Computed values

## InSe, freestanding sheet
PBE0@PBE results
ionization potential (IP): 6.7 eV

## UCo₃ (space group #166), +3% isotropic strain within the (0001) plane
HSE results
density of states N(E) averaged over approximately EF ± 0.4 eV: 0.800 states/eV per atom

## MoCo5 (space group Cmmm), +1.5% biaxial strain in the (100) plane
GGA-PBEsol results
density of states N(E) averaged over approximately EF ± 0.2 eV: 1.319 states/eV per atom
spin polarization P close to the Fermi level: -25.66 %
maximum spin magnetic moment on a single atom: 1.125 Bohr magnetons
strain-induced change in total energy: 4.557 meV atom⁻¹
direction-averaged in-plane stress σip (positive for tension): 4.466 GPa

## RbPbBi (space group #186)
HSE results
atomic volume: 43 Å3/atom

## wurtzite ZnS
GGA-PBEsol results
elastic constant C33: 150.5 GPa
elastic constant C44: 28.49 GPa
ν_VRH: 0.312
polycrystalline P-wave velocity: 5.436 km s⁻¹
polycrystalline shear wave velocity: 2.844 km s⁻¹
elastic-constant Debye temperature TD: 353.5 K
observed: C33 140.8 GPa, C44 28 GPa (single crystal, ultrasonic), Poisson's ratio 0.31 (single crystal); ZnS (phase not stated): Debye temperature 315 K (calorimetric, low-temperature limit); ZnS (sphalerite, F-43m): longitudinal speed of sound 5.38 km/s (isotropic polycrystal average), transverse speed of sound 2.56 km/s

## TiNi5 (space group C2/m)
GGA-PBEsol results
formation energy: -0.3 eV/atom

## Ruddlesden–Popper Sr₃Ru₂O₇ (space group #139), -1.6% isotropic strain within the (001) plane
GGA-PBEsol results
density of states N(E) averaged over approximately EF ± 0.4 eV: 0.552 states/eV per atom
spin polarization P close to the Fermi level: 1.90 %
maximum spin magnetic moment on a single atom: 0.570 Bohr magnetons

## Mn₅Ga₂C₃ (space group #166)
GGA-PBEsol results
density: 7.356 g/cm3
mean nearest-neighbor separation: 2.068 angstrom
lattice parameter a: 2.848 angstrom
cell length c: 43.42 angstrom
Mn-site bond distance averaged over the first neighbor shell: 1.965 angstrom

## Hf₅Te₄ (space group #87), [001], [100] shear strain component = +1.5%
PET-OMAD-S (machine-learned potential) results
strain-induced change in total energy: 0.923 meV atom⁻¹
shear stress σs: 0.837 GPa

## C2As2F12N2Te4 (space group P21/c), at 4 GPa
HISS results
calculated VBM–CBM gap: 2.0 eV

## Nb2Ti4Co3 (space group P-3m1)
r²SCAN results
magnetic moment per atom: 0.3 Bohr magnetons per atom

## NbW₃Se₆Te₂ (space group #156)
HSE06+D3(BJ) results
calculated VBM–CBM gap: 0.0 eV

## Na₂AgTl₃S₆ (space group #12), +0.75% isotropic strain within the (001) plane
SCAN+rVV10 results
calculated VBM–CBM gap: 0.2 eV

## Ti₇Sb (space group #139)
r²SCAN results
density of states N(E) averaged over approximately EF ± 0.2 eV: 1.136 states/eV per atom

## Ir₂Pb₅ (space group #15)
PET-OMat-S (machine-learned potential) results
remark: without LO-TO splitting
maximum zone-center phonon frequency (no LO-TO splitting): 134 1/cm

## Hg₃Zn₃SeTe₅ (space group #156)
PET-MAD-S 1.6 (machine-learned potential) results
elastic constant C44: 15.36 GPa
ν_VRH: 0.325
polycrystalline P-wave velocity: 3.139 km s⁻¹
polycrystalline shear wave velocity: 1.600 km s⁻¹
elastic-constant Debye temperature TD: 170.0 K

## Ir3Co2 (space group I4/mmm)
r²SCAN results
density: 17.68 g/cm3
mean nearest-neighbor separation: 2.604 angstrom
lattice parameter a: 2.684 angstrom
cell length c: 18.12 angstrom
mean distance between the cobalt site and the 12 closest atoms: 2.631 angstrom

## Hf₃Rh (space group #63), at the lattice parameters of Ti₃Rh
PET-OMat-S (machine-learned potential) results
B0: 272 GPa

## ScNiCr₂O₆ (space group #146), -2.4% uniaxial strain parallel to [112̄0]
MACE-MPA-0 (machine-learned potential) results
atomic volume: 10 Å3/atom

## In₃P₂As (space group #115), ordered, space group P4̄m2, 44% unlike pairs
r²SCAN results
calculated VBM–CBM gap: 0.7 eV

## Ti₃Si₅Ge (space group #5)
GAM results
density of states N(E) averaged over approximately EF ± 0.2 eV: 0.403 states/eV per atom

## CuAgHgSiS₄ (space group #82)
DFT-LDA results
atomic volume: 20 Å3/atom

## Ga₂O₃ (space group #62), +2.25% [100] uniaxial strain, lateral dimensions fixed
r2SCAN+D3(BJ) results
mean nearest-neighbor separation: 1.877 angstrom
min. Ga–1NN distance: 1.854 angstrom
maximum distance from Ga to its first-shell neighbors: 1.988 angstrom

## Mo₄WAl (space group #12), (001) plane strained biaxially by +2%, remaining dimensions unchanged
EAM (force field) results
strain-induced change in total energy: 19.11 meV atom⁻¹
direction-averaged in-plane stress σip (positive for tension): 9.192 GPa

## GeSe₂ (space group #122), +0.8% isotropic strain within the (001) plane
evGW@r2SCAN results
calculated minimum direct band gap: 3.530 eV
observed: unstrained GeSe2 (P21/c): band gap 2.5 eV (crystalline)

## rhombohedral LaFeO₃ (space group #167), +2% [112̄0] uniaxial strain, lateral dimensions fixed
GGA-PBEsol results
remark: doubtful
stress along the uniaxial loading direction (positive for tension): 4.771 GPa

## Hf2V2CN3 (space group Cmmm)
r²SCAN results
formation energy: -1.4 eV/atom

## CdMg₄O₅ (space group #139)
GGA-PBEsol results
hole effective mass (harmonic mean over directions): 0.628 m₀

## Nb2VN3 (space group Cm), +2.4% uniaxial strain along [100]
MACE-MPA-0 (machine-learned potential) results
atomic volume: 10 Å3/atom

## SO₂ (space group #135)
GAM results
calculated VBM–CBM gap: 4.3 eV

## MnRhCl₆ (space group #5), 120-degree spiral spin configuration
HSE results
magnetic moment per atom: 0.0 Bohr magnetons per atom

## Ba₃PbO₄ (space group #38)
SevenNet-0 (machine-learned potential) results
formation energy: -2.2 eV/atom